r²SCAN run on Y2Cu(SO4)2(TeO3)2 [No. 2], at T = 600 K finished: median MFP of heat-carrying phonons = 6.6 nm, κ-weighted median phonon speed = 2.5 km s⁻¹, median phonon scattering time for heat-carrying modes = 2.5 ps
r²SCAN+rVV10 run on BaIn2P2 [No. 11] finished: mean atomic volume = 27.2 Å³ per atom; vs experimental value: volume 26.92 Å³/atom (90 K, diffraction)
HSE06 with spin–orbit coupling run on Ti2Ni2AlSb [No. 122] finished: S (undoped, τ ∝ 1/DOS, 600 K) = -656 μV K⁻¹, S (undoped, τ ∝ 1/DOS, 900 K) = -455 μV K⁻¹
r²SCAN+rVV10 run on Pt2S3 (platinum sesquisulfide) [No. 166], at T = 300 K finished: upper cut-off frequency enclosing 50% of the integrated spectral thermal conductivity κ(ω) = 87 cm-1, upper cut-off frequency enclosing 90% of the integrated spectral thermal conductivity κ(ω) = 130 cm-1